Computed values

Within optPBE-vdW, intermetallic Y2Cu3Al (space group Cm) is found to have a density of states within about 0.2 eV of the Fermi energy of 0.674 states/eV per atom.
CaTlO6Cl (space group P312) was studied in LDA, where its E_form equals -0.73 eV atom⁻¹.
Within GW (G0W0@r2SCAN), Cu3NbSe2Te2 (space group Cmm2) is found to have a computed band gap Eg of 1.75 eV.
Within r²SCAN, Pb3Sn3S4Se2 (space group P3m1) (under uniaxial strain of -1% in the [0001] direction) is found to have a min. optical phonon freq. at Γ (imag. as negative) of -39.98 cm-1.
Within HISS, RbYSTe (space group R3m) is found to have a computed band gap Eg of 2.35 eV.
KSbTe2 (space group P4mm) was studied in GGA-PBEsol (remark: doubtful), where its unit cell dimension c equals 7.877 Å.
Within GGA-PBEsol, chalcopyrite magnesium silicon phosphide (at p = 0.5 GPa) is found to have a min. optical phonon freq. at Γ (imag. as negative) of 113.1 cm-1, a lattice thermal conductivity at 300 K, averaged over x, y and z of 16.95 W/(m K), an in-plane (⊥ c) lattice thermal conductivity at 300 K of 17.47 W/(m K), a lattice contribution to the c-axis thermal conductivity at 300 K of 15.90 W/(m K) and a lattice thermal conductivity (κxx + κyy + κzz)/3 at 300 K with one isotope per element of 17.27 W/(m K).
AsP3O4F4 (space group P1) was studied in DD-PBE0+SOC, where its computed band gap Eg equals 7.03 eV.
Tl2PbCl6 (thallium lead chloride) (space group P-3m1) was studied in HSE (remark: without LO-TO splitting), where its highest phonon wavenumber at q = 0 (without LO–TO splitting) equals 280 cm-1.
intermetallic Pt3Ni2Au (space group P4/mmm) (at p = 10 GPa) was studied in PBEsol+SOC, where its density of states within about 0.2 eV of the Fermi energy equals 1.315 states/eV per atom, its largest local spin magnetic moment μ_spin equals 0.508 μ_B and its maximum absolute m_orb over all atomic sites equals 0.062 μ_B.
Within PET-OMat-S (machine-learned potential), Rb4SnPbAs4 (rubidium tin lead arsenide) (space group I222) is found to have a S-wave velocity of the polycrystalline material of 1.206 km/s and a Debye temperature from elastic wave velocities of 118.6 K.
Sr2MoWO8 (strontium molybdenum tungsten oxide) (space group I-4) was studied in GGA-PBEsol, where its ⟨ε∞⟩ equals 3.696, its lattice thermal conductivity at 300 K, averaged over x, y and z equals 2.453 W/(m K), its in-plane (⊥ c) lattice thermal conductivity at 300 K equals 2.555 W/(m K), its lattice contribution to the c-axis thermal conductivity at 300 K equals 2.248 W/(m K), its lattice thermal conductivity (κxx + κyy + κzz)/3 at 300 K with one isotope per element equals 2.466 W/(m K) and its long-wavelength refractive index n∞ averaged over polarisation directions equals 1.923.
Within r²SCAN, Ca2ThS4 (calcium thorium sulfide) (space group Cmmm) (under uniaxial strain of -4.5% in the [001] direction) is found to have an E_strained − E_unstrained of 16.90 meV per atom and an axial stress under uniaxial loading (tensile positive) of -4.373 GPa.
HgZn3STe3 (space group P3m1) ((10-10) biaxial strain, ε = +2.4%) was studied in revPBE0 (remark: doubtful), where its computed band gap Eg equals 0.99 eV.
Within rev-vdW-DF2, silica (space group P-3m1) is found to have a computed lowest direct bandgap of 6.223 eV. In experiments on SiO2 (P42/mnm), the optical gap is 8.75 eV (single crystal, 290 K, optical absorption threshold).
Within optPBE-vdW, chromium ditelluride (space group Cmcm) is found to have a largest local spin magnetic moment μ_spin of 2.239 μ_B.
Within HSE06+D3, In2PbBr6 (space group R3) is found to have a ρ of 4.353 g/cm3, a mean nearest-neighbour (NN) spacing of 2.638 Å, a cell parameter a of 7.224 Å, a unit cell dimension c of 23.20 Å and an average of the 4 shortest interatomic distances from the In site of 2.611 Å.
Within LAK, WTiSi2 (tungsten titanium silicide) (space group P4mm) is found to have a density of states within about 0.2 eV of the Fermi energy of 0.426 states/eV per atom and an average band velocity magnitude at EF of 5.808 10⁵ m/s.
Within PET-OMat-S (machine-learned potential), intermetallic LaNi2Ga2 (space group I4/mmm) (at the lattice parameters of LaAg2Ga2) is found to have a min. optical phonon freq. at Γ (imag. as negative) of -41.13 cm-1.
ceria (cerium dioxide) ((001) biaxial strain, ε = +2%) was studied in HSE, where its computed lowest direct bandgap equals 3.455 eV. Experimentally, unstrained CeO2 (cubic fluorite, Fm-3m) has a smallest direct gap of 3.27 eV (powder, UV-vis absorption).
Within LDA, inverse perovskite Ti3InN (under uniaxial strain of +4.5% in the [001] direction) is found to have an axial stress under uniaxial loading (tensile positive) of 4.164 GPa.
Within SevenNet-0 (machine-learned potential), Nb2V2CN3 (space group P2/m) is found to have an E_form of -0.78 eV atom⁻¹.
Within HSE, intermetallic TaPd2Pt (space group P4/mmm) is found to have a density of states within about 0.2 eV of the Fermi energy of 1.056 states/eV per atom and an average band velocity magnitude at EF of 2.830 10⁵ m/s.
Within HSE, Au2SnSb (gold tin antimonide) (space group R-3m) is found to have a volume per atom of 23.1 Å3/atom.